First-principles data

CoPS4, isolated sheet
functional: PBE+U
calculated minimum direct band gap: 1.609 eV

cubic SnBaO3 in Pm-3m
functional: PBEsol
volumetric mass density: 7.140 g/cc
average nearest-neighbour interatomic distance: 2.239 angstrom
length of lattice vector a: 4.135 angstrom
⟨d⟩ from the Sn site to its 4 NNs: 2.067 angstrom
experimental value: density 7.24 g/cm³ (cubic, 298 K), a = 4.117 Å (cubic)

tetragonal Li2PbAl intermetallic in P4/mmm
functional: PBE
incompressibility: 34 GPa

tetragonal ordered Zr0.5Ti0.5Se2 in P4/mmm
functional: PET-OMat-S (machine-learned potential)
atomic volume: 23 Å³/atom
experimental value: Zr0.5Ti0.5Se2 (P2/m): volume 23.13 Å³/atom (diffraction)

monoclinic MnCuV2O7 (manganese copper vanadium oxide) in C2
functional: HSE06
magnetic moment: 0.4 μB/atom

tetragonal MoVN2 (molybdenum vanadium nitride) in P4/mmm, on the lattice of ZrVN2
functional: WC
DOS within ~0.2 eV of E_F: 0.915 states/eV per atom
Fermi velocity averaged over the Fermi surface: 3.273 10⁵ m/s

CrVO4-type FePO4, +2% biaxial strain in the (001) plane
functional: PBE
remark: doubtful: the average over energy may be far from the value at the Fermi level itself, and can even change the other way
DOS within ~0.4 eV of E_F: 0.216 states/eV per atom
spin polarisation in the vicinity of the Fermi level: -11.74 %

monoclinic Ga4Te2SeS in Cm
functional: PBE+D3(BJ)
remark: without LO-TO splitting
top zone-centre optical mode: 309 cm⁻¹

rhombohedral LiPF6 in R-3, +1% biaxial strain in the (0001) plane
functional: PBEsol
atomic volume: 11 Å³/atom

BiSbSe3, isolated sheet
functional: PBE+D3
IP: 5.5 eV

monoclinic ordered PbI0.25Br1.75 in Cm
functional: PET-OMAD-S (machine-learned potential)
G_Hill: 5.69 GPa
Young's modulus E in the Hill approximation: 15.31 GPa
Poisson's ratio (Voigt–Reuss–Hill average): 0.344
longitudinal wave speed c_L in a polycrystal: 2.058 km s⁻¹
aggregate shear-wave velocity V_S: 1.002 km s⁻¹
Debye temperature Θ_D from the average sound velocity: 100.6 K

cubic WC (tungsten carbide) in Fm-3m, -1.5% biaxial strain in the (110) plane
functional: r²SCAN+D3(BJ)-ATM+SOC
DOS within ~0.2 eV of E_F: 0.498 states/eV per atom
strain energy E_s: 9.767 meV atom⁻¹
average in-plane stress (tensile positive): -10.52 GPa